## Hf3Rh (Pm-3n)
MS-B86bl results
volume per atom: 19.0 Å³/atom

## 1T-ZrSe$_2$ (P$\bar{3}$m1, no. 164), pressure: 0.5 GPa
optB88-vdW results
volume per atom: 25.6 Å³/atom

## Mo3Ru3AgAl (Pmm2)
MACE-MPA-0 (machine-learned potential) results
volume per atom: 15.0 Å³/atom

## Co$_3$Ni$_3$Pt$_2$ (R3m, no. 160)
BEEF-vdW results
volume per atom: 12.6 Å³/atom

## K$_3$CrO$_4$ (I$\bar{4}$2m, no. 121)
GGA-PBEsol results
volume per atom: 18.2 Å³/atom

## Hf2Fe2Ir2AlGa (P-4m2)
r²SCAN results
volume per atom: 14.5 Å³/atom

## FeGa5 (I4/mcm)
GGA-PBEsol results
volume per atom: 15.5 Å³/atom

## Ba2SrCdTe4 (#10)
HSE results
volume per atom: 38.1 Å³/atom

## Os$_2$Co$_3$Ge (P$\bar{3}$m1, no. 164)
GGA-PBEsol results
volume per atom: 12.1 Å³/atom

## Lu$_3$Pb$_7$ (Cmmm, no. 65)
r2SCAN+SOC results
volume per atom: 27.4 Å³/atom

## SnAl2C (R-3m)
r²SCAN results
volume per atom: 16.1 Å³/atom

## Ta2Se (P4/nmm)
rVV10 results
volume per atom: 19.8 Å³/atom
measured: volume 18.67 Å³/atom (diffraction)